Computed values

Task: estimate the r2SCAN result for ZrFeCo (Imma).
Answer: cell volume per atom 14.4 Å³ per atom

Q: What does r2SCAN give for ZrGe2O6 (P-31m)?
A: The cell volume per atom is 10.4 Å³ per atom.

Task: estimate the PBEsol result for AgCdBr3 (R3c).
Answer: cell volume per atom 26.7 Å³ per atom

Task: estimate the r2SCAN+rVV10 result for K2CuGaP2 (Pnma).
Answer: cell volume per atom 23.2 Å³ per atom

Task: estimate the r2SCAN result for Na4Ti3OsO12 (Pc).
Answer: cell volume per atom 10.9 Å³ per atom

Task: estimate the r2SCAN result for LiTaMoO6 (P21/c).
Answer: cell volume per atom 10.8 Å³ per atom

Q: What does r2SCAN+rVV10 give for TlLaGeCl6 (P3)?
A: The cell volume per atom is 25.6 Å³ per atom.

Q: What does r2SCAN give for La2(SO4)3 (C2/c)?
A: The cell volume per atom is 14.8 Å³ per atom.

Q: What does r2SCAN give for MnP2 (Pnnm)?
A: The cell volume per atom is 13.6 Å³ per atom.

Task: estimate the r2SCAN+rVV10 result for TlSb2O3I (R3).
Answer: cell volume per atom 25.3 Å³ per atom

Task: estimate the PBEsol result for half-Heusler MgNiSb (F-43m).
Answer: cell volume per atom 18.1 Å³ per atom

Task: estimate the r2SCAN result for TlAsTe2 (P21).
Answer: cell volume per atom 33.6 Å³ per atom

Q: What does r2SCAN give for Ti2W (P-3m1)?
A: The cell volume per atom is 16.3 Å³ per atom.

Q: What does optB86b-vdW give for r-BN (R3m)?
A: The cell volume per atom is 8.9 Å³ per atom.
As measured, BN (F-43m) has a volume of 5.91 Å³/atom (diffraction).

Q: What does r2SCAN give for Zn2Sn5P4Cl4 (P2/m)?
A: The cell volume per atom is 26.0 Å³ per atom.

Task: estimate the r2SCAN+rVV10 result for Rb2CeBr6 (Fm-3m).
Answer: cell volume per atom 35.3 Å³ per atom

Q: What does r2SCAN give for TlAu(SeO4)2 (C2/m)?
A: The cell volume per atom is 15.6 Å³ per atom.

Task: estimate the PBEsol result for TiAu2Cd (Fm-3m).
Answer: cell volume per atom 17.2 Å³ per atom

Q: What does r2SCAN+rVV10 give for La4Ge3 (I-43d)?
A: The cell volume per atom is 29.1 Å³ per atom.

Task: estimate the r2SCAN result for TiZnAl2 (I-4m2).
Answer: cell volume per atom 15.4 Å³ per atom

Task: estimate the r2SCAN+rVV10 result for AgAsOF4 (I-4).
Answer: cell volume per atom 13.2 Å³ per atom

Q: What does r2SCAN give for CsCd2Sb2 (I4/mmm)?
A: The cell volume per atom is 35.0 Å³ per atom.

Task: estimate the PBEsol result for Zr4RhCu (I422).
Answer: cell volume per atom 18.7 Å³ per atom

Task: estimate the r2SCAN+rVV10 result for Pb3HfSiS7 (P-1).
Answer: cell volume per atom 25.9 Å³ per atom

Task: estimate the r2SCAN result for CsTlBi2S4 (P2/m).
Answer: cell volume per atom 29.1 Å³ per atom

Q: What does r2SCAN+rVV10 give for TlAlTe2 (I-42d)?
A: The cell volume per atom is 33.7 Å³ per atom.

Q: What does r2SCAN give for Cu3S2 (Pn-3m)?
A: The cell volume per atom is 15.6 Å³ per atom.

Q: What does r2SCAN give for Li2FeNiH6 (Fm-3m) (ISPIN = 1)?
A: The cell volume per atom is 6.6 Å³ per atom.

Q: What does r2SCAN+rVV10 give for Y6Ru2N3 (P4/mmm)?
A: The cell volume per atom is 17.8 Å³ per atom.

Q: What does r2SCAN give for Co2AlGe2 (P-3m1)?
A: The cell volume per atom is 13.2 Å³ per atom.

Q: What does r2SCAN+U give for perovskite FeTiO3 (Pnma)?
A: The cell volume per atom is 10.2 Å³ per atom.
As measured, FeTiO3 (R-3) has a volume of 10.53 Å³/atom (diffraction).

Task: estimate the r2SCAN result for LiF (P63/mmc).
Answer: cell volume per atom 9.3 Å³ per atom
Measurements on LiF (Fm-3m) find a volume of 8.17 Å³/atom (diffraction).